DFT results

Compound; Symmetry; System; measured; Theory; Theoretical band-gap energy [eV]
BaAg2TiS4; I222; (010) surface, 10.5 Å film; -; rev-vdW-DF2; 0.79
MoSn₂ (0001); P6₂22, no. 180; 12.3 Å film; -; HSEsol; 0.00
ordered ZnS₀.₇₅Se₀.₂₅; Amm2, no. 38; -; -; r²SCANh; 2.82
BiGaO₃; R32, no. 155; -; -; HSE03; 2.25
LiSbTe₂; R3̄m, no. 166; -; -; DFT (PBE); 0.72
alpha-CsCl; Pm-3m; (110) surface, 8.6 Å film; bulk CsCl (Pm-3m): band gap 8.3 eV; revPBE; 4.34
In₅GaN₆ (101̄0); P31m, no. 157; 15.6 Å film; -; HSE06 hybrid DFT; 1.18
Sn3GeSi2N8; Pm; -; -; HSE06@PBE; 2.49
TeSe (100); C2, no. 5; 11.1 Å film; bulk Se0.5Te0.5 (alloy, P3121): optical gap 0.75 eV (approximate, nominal composition, optical absorption); DFT (PBE); 0.00
SrZn2As2; P-3m1; (11-20) surface, 8.5 Å film; -; optB88-vdW; 0.92
WSSe; Cm, no. 8; -; WSSe (P3m1): optical gap 1.89 eV (film, 1 layer, 4 K, reflectance contrast and photoluminescence); HSE06@PBE; 1.42
ordered Sc₀.₆Al₀.₄N (010); Immm, no. 71; 8.9 Å film; -; r2SCAN meta-GGA; 1.25